Computed values

compound & space group & experiment & functional & volume [Å3/atom] \\
\hline
cobalt (Co) & Fd-3m & Co (Fm-3m): volume 11.13 Å³/atom (diffraction) & SevenNet-0 (machine-learned potential) & 11.4 \\
YbTe & Fm-3m & volume 32.31 Å³/atom (diffraction) & PBEsol & 29.2 \\
cesium strontium chloride (CsSrCl3) & Cmcm & - & PBE+D3(BJ) & 34.2 \\
Al4SbAs3 & P-43m & - & SCAN & 24.4 \\